Formula	Symmetry	System	observed	Functional	Result
C2 Ge1 Sn2	R3m	-	-	DFT (PBEsol)	ΔHf 0.57 eV atom⁻¹
tetragonal palladium(II) fluoride	-	-	volume 13.64 Å³/atom (diffraction)	DFT (PBEsol)	volume 13.4 Å3/atom
Ti2Pt2GeSi	R3m	-	-	PW91	calculated Eg (direct) 1.188 eV
Gd3 Y2 Zn2	P63/mmc	-	-	PBE+U	volume 27.8 Å3/atom
In1 O8 Sc3 Zn2	R-3m	-	-	r2SCAN meta-GGA	volume 12.2 Å3/atom
Hf3 O8 Si1	Immm	-	-	DFT (PBEsol)	ΔHf -3.33 eV atom⁻¹
Cd6S2SeTe3	Cm	+2% biaxial strain in the (001) plane, other dimensions held	-	HSE06@PBE	calculated band gap Eg 1.28 eV
Rh1 Ru2	Cmcm	(100) plane strained biaxially by -1%	-	DFT (PBEsol)	average DOS within approximately ±0.2 eV of the Fermi level 0.802 states/eV per atom; E_strain 6.077 meV/atom; direction-averaged in-plane stress σip (positive for tension) -7.183 GPa